DFT results

We ran r²SCAN on Cu₃NS₄ (I-42m) and found that its V/N is 16 Å³/atom.
When Sr₃WO₆ (tristrontium tungstate) (C2/m) (+2% biaxial strain in (010), no Poisson relaxation) is calculated with PBEsol, the hole effective mass (harmonic mean over directions) is 2.497 mₑ, the ΔE vs. the undeformed cell is 9.004 meV atom⁻¹ and the average of the two in-plane principal stresses (tension taken as positive) is 4.939 GPa.
When GaAl6P2As5 (Imm2) is calculated with PBEsol (remark: doubtful), the CBM effective mass is 0.34 mₑ.
When BiNS2F6 (Cmmm) (+2.25% shear strain between [100] and [010]) is calculated with rev-vdW-DF2, the ΔE vs. the undeformed cell is -0.011 meV atom⁻¹ and the shear stress σs is -0.003 GPa.
When ZnPb₂S₂Se (Cmc2₁) (-1.5% biaxial strain in (001), no Poisson relaxation) is calculated with HSE06, the calculated energy gap is 1.5 eV.
In the lab, unstrained YVO4 (I41/amd) shows a volume of 13.28 Å³/atom (diffraction). When YVO4 (I41/amd) (+1% biaxial strain in the (100) plane) is calculated with PET-OMat-S (machine-learned potential), the V/N is 14 Å³/atom.
We ran r²SCAN on CMn₂ (P-3m1) and found that its polycrystalline longitudinal elastic wave velocity vl is 5.926 km s⁻¹, its shear sound speed (polycrystalline) is 3.620 km s⁻¹ and its θD from the mean sound velocity is 545.1 K.
When intermetallic BaNi₃ (R-3m) (-1.5% (0001) biaxial strain) is calculated with PBEsol, the V/N is 18 Å³/atom.
We ran AK13 on tetragonal strontium tungstate (remark: doubtful) and found that its CBM effective mass is 4.16 mₑ.
We ran HSE06 on intermetallic Sr₆ZnIn (Cmmm) and found that its calculated energy gap is 0.0 eV.
We ran r²SCAN on CrB-type ScSi (Cmcm) (at 2 GPa) and found that its distance from Sc to its farthest first-shell neighbor is 2.939 Å and its relative change in volume ΔV/V0 is -1.783 %.
We ran HSE06 on Ag8InSn2 (C2/m) and found that its calculated energy gap is 0.0 eV.
When intermetallic Ba₂RuPdZn (Imm2) (using the Ca₂RuPdZn cell parameters) is calculated with r²SCAN, the nearest-neighbor distance averaged over all atoms is 2.705 Å and the avg. NN distance at the Ba site (15 neighbors) is 3.308 Å.
When sodium lanthanum tin oxide (NaLaSn₂O₆) (P4/mmm) is calculated with r²SCAN, the lattice constant a is 4.025 Å, the unit cell dimension c is 8.162 Å, the mass density is 6.220 g/cm³ and the nearest-neighbor distance averaged over all atoms is 2.175 Å.
When SrHOCl (P6₃mc) (+2.25% (11-20) biaxial strain) is calculated with HSE06, the CBM effective mass is 0.42 mₑ.
We ran r²SCAN on B19 PtV (Pmma) (external pressure of 2.5 GPa) and found that its density of states within about 0.2 eV of the Fermi energy is 0.954 states/eV per atom and its average electron speed at the Fermi level is 3.292 10⁵ m/s.
When hafnium zirconium sulfide (Hf₃ZrS₈) (C2/m) is calculated with PET-OMat-S+D3(BJ) (machine-learned potential), the V/N is 22 Å³/atom.
When C₁₂H₁₆NiO₂S₈ (P-1) is calculated with HISS, the CBM effective mass is 2.09 mₑ.
We ran SCAN on rubidium magnesium copper telluride (RbMgCuTe₂) (I-4m2) (+1% axial strain in the [110] direction) and found that its calculated lowest direct band-gap energy E_dir is 1.925 eV.
We ran HSE06 on intermetallic LuGa₂Al₂ (I4/mmm) and found that its density of states within about 0.2 eV of the Fermi energy is 0.286 states/eV per atom.
When intermetallic AgNi₆Au (P4/mmm) is calculated with SOGGA, the density of states within about 0.2 eV of the Fermi energy is 1.568 states/eV per atom, the degree of spin polarisation around EF is -74.01 % and the maximum site-projected spin moment is 0.519 μ_B.
Experiment gives CBr4 (C2/c) at ambient pressure a volume of 31.88 Å³/atom (diffraction). We ran r²SCAN+D3(BJ) on CBr₄ (carbon tetrabromide) (I-42m) (external pressure of 2 GPa) and found that its V/N is 26 Å³/atom.
We ran WC on CsPbCO₃H (P-6m2) (external pressure of 3 GPa) and found that its calculated lowest direct band-gap energy E_dir is 1.026 eV.
When α-tantalum hemicarbide is calculated with rSCAN, the density of states within about 0.2 eV of the Fermi energy is 0.234 states/eV per atom.